Computed values

La2LiCuZn4 (Amm2) by r2SCAN → mean atomic volume 19.5 Å3/atom
Nb1 O8 V1 Y2 (I-4, no. 82) by PBEsol → ΔH<sub>f</sub> -3.17 eV atom⁻¹
Cd2 Mn5 Te7 (R3m, no. 160) by MACE-MPA-0 (machine-learned potential) (remark: not the ground state) → C<sub>44</sub> 10.66 GPa, Poisson's ratio (Voigt–Reuss–Hill average) 0.355, isotropic aggregate V<sub>P</sub> 3.421 km/s, transverse sound velocity v<sub>t</sub> of the polycrystalline aggregate 1.624 km/s, θ<sub>D</sub> from the mean sound velocity 167.7 K
Ba1 N2 Ti1 (I-42d, no. 122) by r2SCAN → harmonic mean of the directional hole effective masses 0.691 m_e
Cs2KCoH6 (Fm-3m) by HSE06 (remark: without LO-TO splitting) → highest phonon wavenumber at q = 0 (without LO–TO splitting) 1687 1/cm
Ga2 Ge2 La1 Y1 (P-3m1, no. 164) by PET-OMat-S (machine-learned potential) (remark: doubtful: this method may have relaxed the cell to another structure than the given one) → mean atomic volume 22.7 Å3/atom
Hf2AuNi (Amm2) by PBEsol → density of states within about 0.2 eV of the Fermi energy 0.981 states/eV per atom, average v<sub>F</sub> 2.397 10⁵ m/s, orientationally averaged unscreened plasma frequency 3.194 eV, ρ × λ (directional average) 14.29 10⁻¹⁶ Ω m²
smithsonite (ZnCO3) (R-3c), -2% biaxial strain in the (11-20) plane by PBEsol → lowest zone-centre optic mode frequency (negative when imaginary) 140.1 1/cm, isotropic average of the lattice thermal conductivity tensor at 300 K 5.820 W/m-K, in-plane (⊥ c) lattice thermal conductivity at 300 K 5.800 W/m-K, lattice thermal conductivity parallel to c (300 K) 5.860 W/m-K, average κ<sub>L</sub> at 300 K (isotopically pure) 5.913 W/m-K; vs lab value: ZnCO3 (R-3c): thermal conductivity 3.47 W/(m K) (polycrystal, 308 K, Birch-type apparatus on machined disks); unstrained ZnCO3 (R-3c): thermal conductivity 3.43 W/(m K) (polycrystal, 97% dense, 308 K, steady state); unstrained ZnCO3 (smithsonite, R-3c): thermal conductivity 2.56 W/(m K) (298 K)
Cl2 F2 La2 Se1 (R-3m, no. 166), uniaxial [1-100] strain of -2.4% by DD-r²SCANH+SOC → theoretical smallest valence-to-conduction band gap at the same k-point 4.476 eV
Ag1 Li3 O6 Si2 (P2<sub>1</sub>, no. 4) by r2SCAN → ΔH<sub>f</sub> -2.36 eV atom⁻¹
YSc3Hf4Ag4 (Cm) by PBEsol → ΔH<sub>f</sub> -0.15 eV atom⁻¹
silver aluminium oxide (P6<sub>3</sub>/mmc, no. 194), (11-20) in-plane biaxial strain of +0.75% by M06-2X → theoretical smallest valence-to-conduction band gap at the same k-point 7.568 eV